Formula, Symmetry, System, experiment, Theory, Remark, Result
TaSn4S7Se3, #156, "neutral antisite Sn on the Se sublattice (site 2 of 3), 45-atom cell, from the pure elements", -, rev-vdW-DF2, doubtful: it includes the strain energy of another functional's geometry, formation energy E_f 0.24 eV
MgTiZn2, #225, "(110) surface plane, 8.9 Å film", -, DFT (r2SCAN), -, work function φ 4.41 eV
Pd5Cu5B2, #216, "Ga on the B site, 1 in 4", -, DFT-PBEsol, -, DOS near EF (about ±0.4 eV) 0.318 states/eV per atom
Sr2InSbO6, #14, "neutral antisite Sr on the Sb sublattice, 40-atom cell", "undoped Sr2InSbO6 (P21/c): band gap = 4.2 eV (powder, diffuse reflectance)", hybrid DFT (HSE06), -, calculated maximum gap around the Fermi energy 2.885 eV; calculated HOMO-LUMO gap 0.390 eV; total magnetization of the cell 3 μB; maximum local spin moment 0.400 μB
CaRhAl11, #2, "neutral Al vacancy (next to 9 Al, 2 Ca and 1 Rh), 26-atom cell", -, DFT-PBEsol, -, DOS near EF (about ±0.4 eV) 0.378 states/eV per atom
Y2CuGa, #123, "Hg on the Ga site, 1 in 8", -, BEEF-vdW, -, DOS near EF (about ±0.4 eV) 0.780 states/eV per atom
β-UNiO4, -, "neutral Ni vacancy, 24-atom cell", -, PBEsol+U, "doubtful: the moment doesn't fit the electron count, so bands are partly filled on this k-mesh", total magnetization of the cell 4.162 μB; maximum local spin moment 1.713 μB
Ba2GaSn6, #225, -, -, DFT-PBEsol, -, lowest optical-branch frequency at the BZ center (negative for an imaginary mode) 55.35 cm-1
KNa2CrO4, I-42m, -, -, PET-OMat-S (machine-learned potential), -, GH 18.46 GPa; E_VRH 47.97 GPa; elastic stiffness coefficient c11 89.83 GPa; elastic stiffness coefficient c12 23.39 GPa; elastic stiffness coefficient c13 32.19 GPa; elastic stiffness coefficient c33 37.04 GPa
BaZnP, #12, "(010) surface plane, 12.5 Å film", -, DFT (r2SCAN), -, E_surf 0.72 J/m²
Ta8Au, #139, "(001) surface plane, 5.1 Å film", -, EAM (force field), -, E_surf 2.11 J/m²
Zr2NbAg, P4/mmm, -, -, DFT (r2SCAN), -, DOS near EF (about ±0.2 eV) 0.997 states/eV per atom; average Fermi velocity 3.524 10⁵ m/s
Sn3Sb4, #215, "neutral native Sn interstitial, 28-atom cell, Sb-rich", -, optB88-vdW, -, formation energy E_f 1.26 eV
V4W5, #12, "(001) surface plane, 13.0 Å film", -, DFT-PBEsol, -, DOS near EF (about ±0.2 eV) 0.848 states/eV per atom
Mg2ScCu, I4/mmm, -, -, DFT-PBEsol, -, elastic stiffness coefficient c33 69.96 GPa; elastic stiffness coefficient c44 45.74 GPa; ν (Hill average) 0.271; polycrystalline longitudinal sound velocity 5.376 km s⁻¹; vt (polycrystal) 3.013 km s⁻¹; ΘD (elastic) 373.2 K
VFeSb, P63/mmc, -, -, DFT-PBEsol, -, magnetization M 0.18 Bohr magnetons per atom